Crystal & Space group & Case & Theory & Remark & Theoretical smallest direct gap [eV] & lab value \\
\hline
ZnWO4 & P2/c & +2% biaxial strain in the (100) plane, other dimensions held & DFT (PBEsol) & - & 2.753 & - \\
LaLuO₃ (lanthanum lutetium oxide) & P3̄m1 & at p = 3 GPa & PBE0@PBE & - & 6.243 & LaLuO3 (Pnma): optical gap = 5.6 eV (at an unstated temperature, on a single crystal) \\
TiGeO₄ & P4̄m2 & - & DFT-LDA & - & 1.790 & - \\
ordered W₀.₇₅Mo₀.₂₅Te₂ & P6̄m2 & - & DFT (PBE) & - & 0.921 & - \\
MoSeTe & P6̄m2 & - & rVV10 & - & 0.476 & - \\
SnCdO2 & P4mm & on the lattice of SnZnO2 & PBE+D3(BJ) & - & 0.994 & - \\
ordered InSe₀.₇₅S₀.₂₅ & P3m1 & - & GW (G0W0 from PBEsol) & - & 0.879 & - \\
LiGaS2 & P-3m1 & +3% biaxial strain in the (0001) plane, other dimensions held & HSE06 hybrid DFT & - & 2.928 & unstrained LiGaS2 (Pna21): band gap = 3.93 eV (300 K, optical absorption) \\
rock-salt lithium hydride & - & strained +1.8% in shear between [110] and [001] & GW (G0W0 from PBE) & - & 4.837 & - \\
Cu₂Ga₂S₃Se & C2 & - & DFT (PBE) & - & 0.592 & CuGaS1.5Se0.5 (alloy, I-42d): optical gap = 2.14 eV (absorption) \\
Cd₂Zn₃S₃Se₂ & R3m & - & DFT-LDA & - & 0.642 & - \\
Sn₃PtSe₈ & C2/m & (001) in-plane biaxial strain of +1%, no out-of-plane cell relaxation & DFT-LDA & - & 0.652 & - \\
Li₃AgCl₃Br & I4mm & - & HSE06@PBE & - & 4.782 & - \\
ordered PbS₀.₅Se₀.₅ & P4/nmm & biaxially strained by +0.75% in the (001) plane & HSE06 hybrid DFT & - & 0.896 & unstrained PbS0.5Se0.5 (alloy, Fm-3m): band gap = 0.33 eV (300 K) \\
TiAsCl & P3m1 & - & PBEsol0 & - & 2.272 & - \\
GeSiO4 & Cmmm & +3% biaxial strain in the (001) plane, other dimensions held & PBE0@PBE & - & 5.121 & - \\
InGaPAs & Cm & - & PBE0 & - & 1.668 & - \\
TlInClBr & P4mm & - & HSE06@PBE & - & 1.831 & - \\
ordered GaTe₀.₅Se₀.₅ & P6̄m2 & biaxially strained by -1.2% in the (0001) plane & HSE06 hybrid DFT & - & 1.110 & GaTe0.5Se0.5 (alloy, monoclinic, C2/m): band gap = 1.8 eV (nanostructure, photoluminescence) \\
SnZnHgTe₃ & Imm2 & - & DFT (PBEsol) & doubtful: the gap is so narrow that the bands may be crossed or inverted & 0.597 & - \\
wurtzite gallium(III) antimonide & P6₃mc & - & AM05 & doubtful: the gap is so narrow that the bands may be crossed or inverted & 0.042 & GaSb (P63mc): band gap = 0.84 eV (nanostructure, monochromated valence EELS onset) \\
ordered Ge₀.₁Si₀.₉ & I4̄m2 & uniaxial strain ε = -1.6% along [100] & r2SCAN meta-GGA & - & 0.619 & - \\
defect chalcopyrite CdAl2Te4 & I-4 & +1% uniaxial strain along [100] & PBE0@PBE & - & 2.933 & - \\
CaMgGe & F4̄3m & biaxially strained by -3% in the (111) plane & GW (G0W0 from PBE) & - & 1.526 & - \\
tetragonal calcium dicarbide & - & - & DFT (PBEsol) & - & 2.192 & - \\
AlScO₃ & Pm3̄m & - & DFT-LDA & - & 2.252 & - \\
Sc2AlN3 & P-3m1 & - & HSEsol & - & 3.022 & - \\
Sc₂InGaO₆ & R3 & - & DFT (PBEsol) & - & 3.819 & - \\
rhombohedral BaTiO3 & R3m & - & DFT (PBE) & - & 3.043 & BaTiO3 (tetragonal, P4mm): smallest direct gap = 3.13 eV (single crystal, 298 K, from k^2 extrapolation, optical absorption edge) \\
PtS₂ (platinum disulphide) & - & isolated sheet, fixed PtSe₂ cell & DFT (PBEsol) & - & 1.431 & - \\
rock-salt PbS & Fm-3m & at 2 GPa & DFT (PBEsol) & doubtful: the gap is so narrow that the bands may be crossed or inverted & 0.064 & PbS (rocksalt, Fm-3m) at ambient pressure: smallest direct gap = 0.41 eV (300 K, direct) \\
In2GaAlO6 & R3 & - & r2SCAN meta-GGA & - & 3.062 & - \\